We ran PBEsol on Cr₂Ru (space group Fd3̄m) (at 4.5 GPa) and found that its volume per atom is 11.7 Å³/atom.
We ran PBEsol on inverse perovskite Sc₃InN (+0.5% uniaxial strain along [001]) and found that its volume per atom is 17.3 Å³/atom. Experimentally, unstrained Sc3InN (Pm-3m) has a volume of 17.60 Å³/atom (diffraction).
When ScInO₃ (space group Pmn2₁) is calculated with r²SCAN, the volume per atom is 11.1 Å³/atom.
When Mn2Fe3Al4 (space group P-3m1) (at 8 GPa) is calculated with PBEsol, the volume per atom is 11.3 Å³/atom.
We ran rev-vdW-DF2 on WTiS2Se2 (space group P-6m2) (+2.4% biaxial strain in the (0001) plane) and found that its volume per atom is 20.4 Å³/atom.
We ran SevenNet-0 (machine-learned potential) on Li₂CdIn (space group Fm3̄m) and found that its volume per atom is 18.7 Å³/atom.
We ran rev-vdW-DF2 on Sn2Se3Te (space group P3m1) and found that its volume per atom is 27.4 Å³/atom.
When V₂RuNi₃ (space group P4/mmm) is calculated with r²SCAN, the volume per atom is 11.8 Å³/atom.
When Sr₃CaAg₈ (space group C2) is calculated with PET-OMat-S (machine-learned potential), the volume per atom is 25.7 Å³/atom.
We ran r²SCAN on Cu₃SbS₄ (space group P4̄3m) (-2% biaxial strain in the (110) plane) and found that its volume per atom is 20.9 Å³/atom. In the lab, unstrained Cu3SbS4 (I-42m) shows a volume of 19.55 Å³/atom (diffraction).
When MnIr₃ (space group I4/mmm) (spins parallel) is calculated with r²SCAN (remark: doubtful), the volume per atom is 13.9 Å³/atom.
We ran PBEsol on Li₅NBr₂ (space group Immm) (+1.5% biaxial strain in the (001) plane) and found that its volume per atom is 17.2 Å³/atom.
When Ga₂Al₃N₅ (space group C2/m) is calculated with r²SCAN, the volume per atom is 8.7 Å³/atom.
We ran PBEsol on Cu₂CdSiSeS₃ (space group P1) and found that its volume per atom is 19.6 Å³/atom.
When WAg₂Ni₂ (space group C2/m) is calculated with r²SCAN, the volume per atom is 14.2 Å³/atom.
When Ti2PdRh5 (space group I4/mmm) is calculated with PET-OMAD-S (machine-learned potential), the volume per atom is 13.8 Å³/atom.